Computed values

Er2NiGe in P21/m; r2SCAN; average volume per atom: 20.8 Å3/atom
HgIn4Te3 in P2/c, monoclinic; r2SCAN; average volume per atom: 30.1 Å3/atom
cementite-type PPd3; r2SCAN; average volume per atom: 14.7 Å3/atom; vs experiment: volume 14.35 Å³/atom (diffraction)
MgBeS2 in I-42d; r2SCAN+rVV10; average volume per atom: 18.0 Å3/atom
double perovskite CaO6ReSr2; r2SCAN; average volume per atom: 13.8 Å3/atom
B2NiO6Pb in R-3, rhombohedral; r2SCAN+U; average volume per atom: 10.0 Å3/atom
o-DyMnO3; r2SCAN+U; average volume per atom: 11.3 Å3/atom; vs experiment: volume 11.38 Å³/atom (diffraction)
C5Hf8 in R-3m, rhombohedral; r2SCAN; average volume per atom: 15.2 Å3/atom
NaO6RbTa2 in Fm-3m, cubic; r2SCAN+rVV10; average volume per atom: 12.6 Å3/atom
K2S5Sn2 in C2/c, monoclinic; r2SCAN+rVV10; average volume per atom: 26.1 Å3/atom
BaPtSrZn in R3m, rhombohedral; r2SCAN; average volume per atom: 35.4 Å3/atom
BMnO3 in C2/c, monoclinic; r2SCAN; average volume per atom: 9.1 Å3/atom